- PbSb2O6-type SrSb2O6, neutral antimony vacancy, periodic cell with 27 atoms: PBE0@PBE (remark: doubtful) computed widest gap near the Fermi level 2.336 eV [expt.: undoped SrSb2O6 (P-31m): band gap 5.0 eV (powder, optical)]